Simulation summary

Within HSE, GaAl3AsP2Bi [Cm] is found to have an elastic Debye temperature of 357.7 K.
Zr5CoSb3 [P6_3/mcm] was studied in HSEsol, where its density of states within about 0.4 eV of the Fermi level equals 0.522 states/eV per atom.
The Be_Al defect in Pt3Al [Pm-3m] (substitution level 1/8) was studied in r2SCAN+D3(BJ), where its substitution energy equals 1.94 eV.
A neutral Cr vacancy (site 4 of 4) in KCr3S5 [C2/m] (36-atom cell) was studied in optB88-vdW (remark: not the ground state), where its net spin moment of the cell equals 30 μB and its largest spin moment on one atom equals 2.873 μB.
The (0 1 0) facet of Pb5S2SeTe2 [C2/m] (6.5-Å-thick slab) was studied in PET-OMAD-S (machine-learned potential), where its surface energy equals 0.56 J/m2.
Within r2SCAN+SOC, the (11-20) facet of BaMgCu2 [R-3m] (6.8-Å-thick slab) is found to have a work function of 2.90 eV.
Within HSE, Rh substituting for Lu in Lu2Si2O7 [C2/m] (1 in 6) is found to have a theoretical widest gap near the Fermi level of 4.157 eV and a theoretical gap between filled and empty levels of 4.157 eV. Measurements on undoped Lu2Si2O7 (C2/m) find an optical gap of 7.15 eV (10 K, exciton peak in synchrotron VUV luminescence excitation).
The Au_Pd defect (next to 8 Pd and 4 Ta) in TaPd7 [C2/m] (substitution level 1/28) was studied in GGA-PBEsol, where its density of states within about 0.4 eV of the Fermi level equals 0.578 states/eV per atom.
A film with its surfaces parallel to the (110) planes of VNi (t_film ≈ 9 Å, surface ∥ parent {100}_cubic, outermost Ni → Pd) was studied in HSE, where its theoretical band gap equals 0.00 eV.
A free-standing 2D crystal of Ti2Sn3S6Se4 [C2/m] (2-layer stack) was studied in HSE03, where its theoretical band gap equals 0.00 eV.
Sn substituting for Zn in LaAgZn2 [Fm-3m] (1 in 16) was studied in r²SCAN, where its substitution energy equals -0.34 eV.
In8PCAs6 [P1] (closely spaced dopants) was studied in GGA-PBEsol (remark: doubtful: the reference from which the result counts may be unsound), where its interaction energy of the pair (negative for attraction) equals -0.001 eV.
NiSnBi [R-3m] was studied in GGA-PBEsol, where its lowest optical phonon at the zone centre (negative if imaginary) equals 46.93 cm⁻¹.
Ta2WO6 [P42/mnm] was studied in GGA-PBEsol, where its energy of formation equals -2.42 eV/atom.
The Lu_Y defect (next to 3 S, 1 Se and 2 Si) in Y4SiSeS2 [P2/m] (substitution level 1/16) was studied in PET-OMAD-S (machine-learned potential), where its substitution energy equals 0.62 eV.
Within PET-MAD-S 1.6+D3(BJ) (machine-learned potential), the C_N defect (next to 1 Al, 3 Sc and 2 Y) in YSc4AlN6 [Cm] (substitution level 1/12) is found to have a substitution energy of 4.15 eV.